The (11-20) facet of cadmium hafnate (space group #161) (slab thickness = 11.0 Å) was studied in r2SCAN meta-GGA, where its theoretical band gap equals 2.8 eV.
A Hf-on-Na substitution (Hf(Na)) in NaAlGe (space group #129) (with 12.5% hafnium) was studied in TPSS, where its density of states within about 0.4 eV of the Fermi level equals 0.314 states/eV per atom.
The (110) facet of zincblende Sn0.5Ge0.5 (H-capped slab of thickness 11.0 Å) was studied in r2SCAN+rVV10, where its theoretical band gap equals 0.6 eV.
Within AM05, a neutral vacancy on the Zn sublattice (V(Zn)) in ordered Mg0.75Zn0.25O (space group #166) (32-atom cell, μ_i = μ_i(pure element)) (remark: doubtful: it includes the strain energy of another functional's geometry) is found to have a formation energy of 5.9 eV.
Within DFT-LDA, a neutral vacancy on the W sublattice (V(W)) in NbWS4 (space group #187) (supercell size: 24 atoms) is found to have a density of states within about 0.4 eV of the Fermi level of 0.681 states/eV per atom.
A sheet of Sb2Se3 (space group Pnma) (1 layer) was studied in PBE+D3(BJ), where its mean distance to the nearest neighbour equals 2.719 Å, its height between the outermost atoms equals 6.299 Å, its lattice constant a equals 3.992 Å and its lattice constant b equals 9.645 Å.
Within DFT (PBEsol), an O-on-N substitution (O(N)) (site 3 of 4) in Hf5Zr2N7 (space group #71) (with 7.14% oxygen) is found to have a density of states within about 0.4 eV of the Fermi level of 0.293 states/eV per atom.
Within SevenNet-0 (machine-learned potential), the (010) facet of Ba2LaTaO6 (space group #12) (slab thickness = 6.0 Å) is found to have a surface energy of 0.8 J/m².
YScTaNbO8 (space group P2) was studied in DFT (PBEsol) (remark: doubtful), where its electron effective mass equals 2.71 electron masses.
Within PET-MAD-S 1.6 (machine-learned potential), the (100) facet of ZrPtSi2 (space group #31) (slab thickness = 8.2 Å) is found to have a surface energy of 1.5 J/m².
Au substituting for Ni in Co3Ni2Si10 (space group P-1) (1 in 4) was studied in r2SCAN meta-GGA, where its density of states within about 0.4 eV of the Fermi level equals 0.178 states/eV per atom.
Within PBE+D4, the (11-20) facet of BaCa2S3 (space group #164) (slab thickness = 6.2 Å) (remark: doubtful: it includes the strain energy of another functional's geometry) is found to have a surface energy of 0.9 J/m².
Within HSE06 hybrid DFT, the (001) surface of galena (PbS) (space group Fm-3m) (18.0 Å film) is found to have a theoretical smallest direct gap of 1.674 eV. When bulk PbS (rocksalt, Fm-3m) is measured, the smallest direct gap is 0.41 eV (300 K).
Within DFT (PBEsol), TiMo3C2N2 (space group #164) is found to have a density of states within about 0.4 eV of the Fermi level of 0.335 states/eV per atom.
ordered Ta0.75Nb0.25P (space group #5) was studied in DFT (PBEsol), where its formation energy equals -1.1 eV per atom.
A neutral Se-on-Sn antisite (Se(Sn)) in TiSnS3Se (space group #156) (24-atom cell, μ_i = μ_i(pure element)) was studied in PBE+D3(BJ), where its formation energy equals 1.6 eV.
The (100) facet of SnPtTe4 (space group #12) (slab thickness = 10.9 Å) was studied in r2SCAN meta-GGA (remark: doubtful: it includes the strain energy of another functional's geometry), where its surface energy equals 0.0 J/m².
Within SevenNet-l3i5 (machine-learned potential), the (11-20) facet of MgIn2N2 (space group #166) (slab thickness = 5.0 Å) is found to have a surface energy of 1.0 J/m².
Within r2SCAN meta-GGA, a free-standing 2D crystal of Hf2ZrS4Te2 (space group #12) (1 ML) is found to have an electron affinity of 5.0 eV.
Co2Sb (space group #129) was studied in DFT (PBEsol), where its elastic constant C13 equals 115.8 GPa, its elastic constant C33 equals 272.0 GPa, its elastic constant C44 equals 48.12 GPa and its largest spin moment on one atom equals 0.951 μB.
The (001) facet of rocksalt cadmium sulphide (slab thickness = 8.1 Å) was studied in DFT (PBEsol), where its surface energy equals 0.4 J/m².
A Sn-on-Bi substitution (Sn(Bi)) in a sheet of BiSbS3 (1/4 substitution) was studied in DFT (PBE), where its work function equals 5.5 eV.
Within DFT (PBE), the (11-20) facet of Al2CTe (space group #160) (slab thickness = 5.5 Å) is found to have a mean distance to the nearest neighbour of 2.106 Å, a distance between the film's outermost nuclei of 4.564 Å and a shortest distance between two atoms of 1.873 Å.
Within DFT (PBE), TaNb2CN2 (space group Immm) is found to have a lattice constant a of 3.138 Å, a lattice constant b of 4.438 Å, a lattice constant c of 9.450 Å, a density of 10.27 g/cm³, a mean distance to the nearest neighbour of 2.194 Å and a shortest distance between two atoms of 2.176 Å.
AlHfZrNbO8 (space group #82) was studied in DFT (PBEsol) (remark: doubtful), where its hole mass (harmonic mean over directions) equals 1.949 m_e.
Within DFT (PBE), the (110) facet of diamond-cubic germanium (space group #227) (H-capped slab of thickness 8.0 Å) is found to have a surface energy relative to the bulk and H2 molecules of 0.247 J/m².
alpha-quartz SiO2 (space group P3221) was studied in HSE06@PBE, where its theoretical widest gap near the Fermi level equals 7.946 eV and its theoretical gap between filled and empty levels equals 7.946 eV. In experiments on it, the band gap is 8.9 eV (hexagonal, direct).
NaCl-type cerium monotelluride was studied in RPBE, where its density of states within about 0.2 eV of the Fermi level equals 3.934 states/eV per atom, its spin polarisation near the Fermi level equals 77.16 % and its largest spin moment on one atom equals 0.790 μB. Experimentally, it has an ordered moment of 0.3 μB (for Ce).
Within r2SCAN+D3(BJ), 2H-tin(IV) sulfide (space group #164) is found to have a volume of 23 Å³ per atom.
Within DFT (PBE), the (010) facet of ordered In0.75Ga0.25Sb (space group #8) (slab thickness = 9.3 Å) is found to have a mean distance to the nearest neighbour of 2.778 Å, a distance between the film's outermost nuclei of 7.776 Å and a shortest distance between two atoms of 2.679 Å.
A free-standing 2D crystal of 1T-PtSSe (2L) was studied in DFT (PBEsol), where its theoretical band gap equals 0.3 eV.
The (11-20) facet of ordered PbS0.5Se0.5 (space group #166) (slab thickness = 6.4 Å) was studied in DFT (PBEsol) (remark: doubtful: the cell's symmetry or starting geometry may have kept it from a lower structure), where its mean distance to the nearest neighbour equals 2.890 Å, its distance between the film's outermost nuclei equals 4.199 Å and its shortest distance between two atoms equals 2.854 Å.